First-principles data

- Sn₂SbI [P-6m2, hexagonal]: PET-OMAD-S (machine-learned potential) cell volume per atom 32.7 A^3/atom
- CdI2-type hafnium diselenide: PET-MAD-S 1.6+D3(BJ) (machine-learned potential) second-order elastic constant C44 14.58 GPa, Poisson's ratio νH in the Hill approximation 0.221
- EuZnS₂ [R-3m, rhombohedral]: PBE volumetric mass density 5.584 g cm⁻³, average nearest-neighbor distance ⟨dNN⟩ 2.700 angstrom, lattice constant a 3.926 angstrom, lattice constant c 18.81 angstrom, mean distance between the sulfur site and the 6 closest atoms 2.762 angstrom
- cubic spinel cadmium chromite: r2SCAN largest local spin magnetic moment μ_spin 2.940 μB
- SrBaMn2O5 [Pmmm]: PBEsol computed energy gap 0.00 eV
- Ta₃V₇Ge₆ [P-62m, hexagonal], +4.5% biaxial strain in the (10-10) plane: r2SCAN density of states within about 0.4 eV of the Fermi energy 0.682 states/eV per atom
- Pb₂SnTi₃O₉ [P-3m1, trigonal]: PBE (remark: doubtful) conduction-band effective mass 0.65 m_0
- Ir3Pt [Pm-3m]: rVV10 Poisson's ratio νH in the Hill approximation 0.278, isotropic aggregate VP 4.872 km s⁻¹, shear sound speed (polycrystalline) 2.701 km s⁻¹, Debye temperature from elastic constants 360.4 K
- CdBe₄S₃Se₂ [R3m, rhombohedral]: PET-MAD-S 1.6 (machine-learned potential) GH 42.88 GPa, Hill Young's modulus EH 108.3 GPa, second-order elastic constant C11 131.5 GPa, second-order elastic constant C12 42.98 GPa, second-order elastic constant C13 41.07 GPa, second-order elastic constant C33 178.6 GPa
- B3NP2 [P3m1]: PBE cell volume per atom 9.9 A^3/atom
- nickel (Ni): SCAN cell volume per atom 10.5 A^3/atom; vs lab value: volume = 10.94 Å³/atom (293 K, diffraction)
- Ti₂IrCu [P2₁/m, monoclinic]: PET-OMat-S (machine-learned potential) (remark: without LO-TO splitting) maximum zone-center phonon frequency (no LO-TO splitting) 282 1/cm
- Pt₂Bi₃ [P6₃/mmc, hexagonal]: PET-OMat-S (machine-learned potential) GH 19.91 GPa, Hill Young's modulus EH 55.60 GPa, second-order elastic constant C11 113.6 GPa, second-order elastic constant C12 78.55 GPa, second-order elastic constant C13 76.45 GPa, second-order elastic constant C33 112.7 GPa
- ScZnInO₄ [R3m, rhombohedral]: LDA computed energy gap 1.86 eV
- SnGe [R3m], +2% biaxial strain in the (0001) plane: PBEsol cell volume per atom 29.6 A^3/atom
- SnGeBi₄Te₈, 2D slab: HSE06 electron affinity χ 4.28 eV
- WTiC₂ [P-6m2, hexagonal]: PET-OMat-S (machine-learned potential) cell volume per atom 12.1 A^3/atom
- SrReO₃ [P6₃mc, hexagonal]: MACE-MPA-0 (machine-learned potential) (remark: doubtful: it relaxed to a cell whose proportions differ from the given one's by over 8%) cell volume per atom 14.4 A^3/atom
- Li₂TaNbO₆ [R-3, rhombohedral], +2.4% uniaxial strain along [1-100]: PBE (remark: doubtful) conduction-band effective mass 0.62 m_0
- B2 CoFe [Pm-3m]: PBE cell volume per atom 11.5 A^3/atom; vs lab value: volume = 11.66 Å³/atom (diffraction)
- ε-FeSi-type nickel monosilicide: r2SCAN cell volume per atom 11.1 A^3/atom; vs lab value: NiSi (Pnma): volume = 12.09 Å³/atom (diffraction)
- 2H-gallium antimonide: PBE GH 28.22 GPa, Hill Young's modulus EH 70.05 GPa, second-order elastic constant C11 86.15 GPa, second-order elastic constant C12 28.79 GPa, second-order elastic constant C13 18.84 GPa, second-order elastic constant C33 100.7 GPa; vs lab value: GaSb (F-43m): shear modulus = 34 GPa (polycrystal, 298 K); GaSb (sphalerite, F-43m): Young's modulus = 76 GPa
- NbWS₂Se₂, 2D slab: PBE (remark: doubtful) work function 5.77 eV
- cobalt monogermanide (CoGe) [F-43m, cubic]: SevenNet-0 (machine-learned potential) GH 7.37 GPa, Hill Young's modulus EH 21.63 GPa, energy per atom referenced to the P213 structure 666.3 meV atom⁻¹